Simulation summary

Sr4Ag2N in I4/mmm / HSE06 / computed VBM–CBM gap 0.0 eV
lead mercury sulfide Pb3HgS4 in P4/mmm / optB88-vdW / computed VBM–CBM gap 0.0 eV
Sn3Ge8Si in P3m1 / HISS / computed VBM–CBM gap 0.0 eV
PCl3 in P-1 / evGW0@r2SCAN / computed VBM–CBM gap 6.3 eV
aluminum gallium antimonide Al2GaSb3 in R3 / DD-r2SCANH / computed VBM–CBM gap 1.2 eV
Mg-Hf-Ir-In compound MgHfIrIn in F-43m / PBEsol / computed VBM–CBM gap 0.8 eV
CdCN2 in I-42d / HSE06 / computed VBM–CBM gap 3.8 eV
chalcopyrite CdSiAs2 in I-42d / HSE06 / computed VBM–CBM gap 1.4 eV [experiment: band gap = 1.6 eV]
InGaB3N5 in Cm / HSE06 / computed VBM–CBM gap 3.4 eV
SnHgS2 in R3m / HSE06 / computed VBM–CBM gap 1.2 eV
Cd2SnSiN4 in I-4 / r2SCAN / computed VBM–CBM gap 0.9 eV
ordered Ga0.5Al0.5Se in Pnma, at the lattice parameters of GaAlTe2 / DD-r2SCANH (remark: doubtful: a control may not isolate what it is meant to, or may not be quite as described) / computed VBM–CBM gap 2.7 eV